First-principles data

Task: estimate the revTPSS result for CuGaO2 (P4/mmm) (remark: doubtful: it includes the strain energy of another functional's geometry).
Answer: formation energy per atom -0.85 eV atom⁻¹

Task: estimate the LDA result for Hf2GeSiO8 (I-4) (remark: doubtful: it includes the strain energy of another functional's geometry).
Answer: formation energy per atom -3.23 eV atom⁻¹

Q: What does GGA-PBE give for TaSiC2 (P63mc)?
A: The formation energy per atom is 0.07 eV atom⁻¹.

Q: What does PET-OMat-S (machine-learned potential) give for VSn2NbS8 (P2/m) (remark: doubtful: it includes the strain energy of another functional's geometry)?
A: The formation energy per atom is -0.58 eV atom⁻¹.

Task: estimate the GGA-PBEsol result for AlB2-type ZrB2 (P6/mmm).
Answer: formation energy per atom -1.08 eV atom⁻¹
When it is measured, the formation enthalpy is -310 kJ/mol (298 K, vapour pressure).

Q: What does PET-OMAD-S (machine-learned potential) give for ordered AlP0.25Sb0.75 (Cm)?
A: The formation energy per atom is -0.18 eV atom⁻¹.

Q: What does GGA-PBEsol give for NaTaO3 (R3c)?
A: The formation energy per atom is -2.70 eV atom⁻¹.
In the lab, NaTaO3 (orthorhombic perovskite, Pnma) shows a formation enthalpy of -1378 kJ/mol (powder, 298 K, oxide melt solution calorimetry with thermochemical cycle).

Q: What does SevenNet-0 (machine-learned potential) give for Zn2PBr (P-6m2)?
A: The formation energy per atom is -0.21 eV atom⁻¹.

Task: estimate the GGA-PBE result for ordered Sn0.25Ge0.75 (P3m1) (remark: doubtful: it includes the strain energy of another functional's geometry).
Answer: formation energy per atom 0.07 eV atom⁻¹

Q: What does optB88-vdW give for ordered Hf0.5Ti0.5Te2 (P-3m1) (remark: doubtful: it includes the strain energy of another functional's geometry)?
A: The formation energy per atom is -0.76 eV atom⁻¹.

Q: What does PBE+D3(BJ) give for W2Re2S3Se5 (P3m1)?
A: The formation energy per atom is -0.46 eV atom⁻¹.

Q: What does PBEsol+D3 give for Ga2Al2NP3 (Cm) (remark: doubtful: it includes the strain energy of another functional's geometry)?
A: The formation energy per atom is -0.52 eV atom⁻¹.

Q: What does WC give for Sr2NiCoO6 (P4/mmm) (remark: doubtful: it includes the strain energy of another functional's geometry)?
A: The formation energy per atom is -1.80 eV atom⁻¹.

Q: What does PET-OMat-S (machine-learned potential) give for CuMn2BiSe4 (Cm)?
A: The formation energy per atom is -0.28 eV atom⁻¹.

Q: What does revPBE give for GaScBN3 (P3m1) (remark: doubtful: it includes the strain energy of another functional's geometry)?
A: The formation energy per atom is -0.41 eV atom⁻¹.

Task: estimate the MACE-MPA-0 (machine-learned potential) result for TiMo3N4 (P-3m1).
Answer: formation energy per atom -0.71 eV atom⁻¹